Bi2ZnB2O7 (space group Pba2); HSE06; formation energy from the elements -1.82 eV/atom
C15 TaV2 (space group Fd-3m); vdW-DF2; effective isotropic shear modulus μ 30.3 GPa; E_iso 86.1 GPa; effective isotropic Poisson ratio 0.421; stiffness matrix element C11 229 GPa; stiffness matrix element C12 157 GPa; stiffness matrix element C13 157 GPa [observed: shear modulus = 47.8 GPa (10 K, resonant ultrasound spectroscopy), Poisson's ratio = 0.375 (300 K, resonant ultrasound spectroscopy); TaV2 (alloy, Im-3m): Young's modulus = 143.8 GPa (295 K, resonant ultrasound spectroscopy)]
zinc blende AlSb; r2SCAN; atomization energy per atom 3.34 eV/atom [observed: cohesive energy = 160 kcal/mol]
Ba2TiGe2O8 (space group Cmm2); r2SCAN; atomization energy per atom 5.71 eV/atom
Ba2GaSe4 (space group P2_1/c); r2SCAN+D3; average volume per atom 30.4 A^3/atom
rutile PbO2; SCAN; theoretical bandgap energy 0.00 eV [observed: optical gap = 1.7 eV (β)]
rock salt KCl (space group Fm-3m); r2SCAN+D4; effective isotropic shear modulus μ 10.7 GPa; E_iso 27.2 GPa; effective isotropic Poisson ratio 0.272; stiffness matrix element C11 48.4 GPa; stiffness matrix element C12 5.7 GPa; stiffness matrix element C13 5.7 GPa [observed: shear modulus = 9.47 GPa (rock salt, single crystal, 297 K, Hill average of single-crystal elastic constants, resonance), Young's modulus = 25 GPa (cubic, polycrystal, 293 K), Poisson's ratio = 0.279 (295 K, Voigt-Reuss-Hill average of measured elastic constants), C11 = 40.9 GPa (single crystal, 298 K), C12 = 6.9 GPa (sylvite, single crystal, 298 K)]
LuNi2B2C (space group I4/mmm); revPBE; net spin moment 0.00 μ_B/atom
Cr2O3 (space group R-3c); PBE0; ε(0) 10.2 [observed: static permittivity = 13.3]
zinc blende ZnTe; HSE06; ε(0) 10.1 [observed: static permittivity = 9.7 (zincblende, 300 K)]
B2 TiOs (space group Pm-3m); r2SCAN+D4; formation energy from the elements -0.81 eV/atom
L21 Fe2VSn; r2SCAN+D3; lattice parameter a 6.003 Å [observed: a = 5.959 Å (diffraction)]
thortveitite-type Mn2P2O7 (space group C2/m); r2SCAN0; theoretical bandgap energy 6.66 eV
Sr2SnS3F2 (space group Pnma); r2SCANh; average volume per atom 21.0 A^3/atom [observed: volume = 20.79 Å³/atom (diffraction)]
Ba4Ge3S9Cl2 (space group P63), on the r2SCAN+rVV10 structure; DD-r2SCANH with spin-orbit coupling; theoretical bandgap energy 4.58 eV [observed: band gap = 2.91 eV (hexagonal)]
rock salt LiCl, at the r2SCAN geometry; QSGW; theoretical bandgap energy 10.59 eV [observed: band gap = 9.4 eV]